Q: What does r²SCAN with the coupling to phonons give for GaHo₄Ge₃ (Pmm2, no. 25)?
A: The Sommerfeld coefficient γ in r2SCAN, with any correction for spin-orbit coupling is 12.34 mJ/(mol K²).

Task: estimate the full matrix elements in PBEsol, on HSE06's bands result for aluminum sulfide (R3̄c, no. 167).
Answer: hole mobility from full matrix elements 41 cm²/(V s)

Task: estimate the r2SCAN meta-GGA result for PdMnO₄ (Fdd2, no. 43).
Answer: magnetic moment 0.00 μB per atom

Task: estimate the phonons alone in PBEsol, at 300 K, with spin-orbit coupling result for In₃Pt₂ (P3̄m1, no. 164).
Answer: phonon-limited resistivity at 300 K, with spin-orbit coupling 10.61 μΩ cm and mean free path of electrons at 300 K, with spin-orbit coupling 18.2 nm

Task: estimate the r2SCAN meta-GGA result for Tl₅CdY₆ (Cmmm, no. 65).
Answer: bulk modulus 62 GPa

Task: estimate the vdW-DF3-opt2 result for SnSb₂Te₄ (R3̄m, no. 166).
Answer: calculated band gap 0.00 eV

Q: What does r2SCAN meta-GGA give for a (111)-oriented surface of Ca₃Ge₂O₇ (Cmc2₁, no. 36)?
A: The surface energy is 1.13 J/m².

Q: What does PBEsol, for the best-conducting or the mean polarisation give for alpha-Sn₂Co₃ (wavelength: 555, thickness: 200) (remark: above a zero of ε1 at 2.15 eV that is too damped to count)?
A: The energy of the lowest plasmon for the best-conducting or the mean polarisation is 15.47 eV.

Task: estimate the r²SCAN+U result for Cr6O11 (P-1).
Answer: largest atomic moment 2.17 μB, magnetisation 1.00 T, size of the spin polarisation at Fermi level 100 % and lead of parallel spins over the best other order 21 meV per magnetic atom

Task: estimate the r2SCAN meta-GGA result for Bi₅O₂S₅ (C2/m, no. 12).
Answer: spin polarisation of the current, negative for the minority spin 0.00 %, lowest plasma frequency of any direction 1.44 eV, highest plasma frequency of any direction 2.05 eV, resistivity times mean free path 60.9 10⁻¹⁶ Ω m², resistivity times mean free path, along the best axis 48.1 10⁻¹⁶ Ω m² and resistivity times mean free path, along the worst axis 77.7 10⁻¹⁶ Ω m²

Task: estimate the HSE06 hybrid DFT result for TiMgDy₂O₆ (P2₁/c, no. 14) (remark: 4f levels left out).
Answer: calculated band gap 5.06 eV

Task: estimate the r²SCAN+rVV10 result for Mg2Ga2Te2S3 (P-3m1).
Answer: density 4.16 g/cm³, energy above competing phases 22 meV/atom and cohesive energy 3.69 eV/atom

Task: estimate the r2SCAN meta-GGA result for CoPd2 (Immm).
Answer: largest atomic moment 2.28 μB, magnetisation 0.77 T, size of the spin polarisation at Fermi level 59 % and lead of parallel spins over the best other order 70 meV per magnetic atom

Task: estimate the r²SCAN+U with independent particles and r²SCAN+U's gap result for NbCuO₃F (P1̄, no. 2).
Answer: spread of the onset of absorption between polarisations 0.32 eV, electronic permittivity by independent particles 4.55, absorption coefficient at 589 nm 0.00 per μm and limiting solar efficiency of a film 30 nm thick 2.46 %

Task: estimate the HSE06 hybrid DFT result for SrMg2O3 (Immm).
Answer: calculated least direct gap 4.98 eV and calculated band gap with spin-orbit coupling 4.98 eV

Task: estimate the r2SCAN meta-GGA result for CuAg (P4/mmm).
Answer: formation energy 0.12 eV per atom

Task: estimate the r²SCAN+rVV10 result for sodium magnesium hydride (Pnma, no. 62).
Answer: volume 10.9 Å³ per atom
Experimentally, NaMgH3 (Pnma) has a volume of 11.38 Å³/atom (diffraction).

Q: What does r2SCAN meta-GGA give for NiY₄S₃ (Pm3̄m, no. 221) (remark: the magnetic order is undecided)?
A: The largest atomic moment is 0.11 μB, the magnetisation is 0.08 T and the size of the spin polarisation at Fermi level is 16 %.

Q: What does strained cells' levels (r²SCAN, without spin-orbit coupling) give for Cd₂HgSe₃ (Cc, no. 9)?
A: The holes' deformation potential is 2.3 eV.

Task: estimate the r2SCAN meta-GGA result for NaGeTaO5 (C2/c).
Answer: magnetic moment 0.00 μB per atom

Task: estimate the r²SCAN+U result for a (112̄0)-oriented surface of FeSb₃P₆O₂₄ (R3, no. 146) (remark: may be polar).
Answer: surface energy 1.29 J/m²

Q: What does r²SCAN+D4 give for hexagonal Sb₂Te?
A: The magnetic moment is 0.00 μB per atom.

Q: What does HSE06 hybrid DFT give for Sc₂Sr₂Ge₂O (I4/mmm, no. 139)?
A: The density is 4.47 g/cm³ and the energy above competing phases is -65 meV/atom.

Q: What does HSE06 hybrid DFT give for YInB₂O₆ (R3̄, no. 148)?
A: The volume is 11.2 Å³ per atom.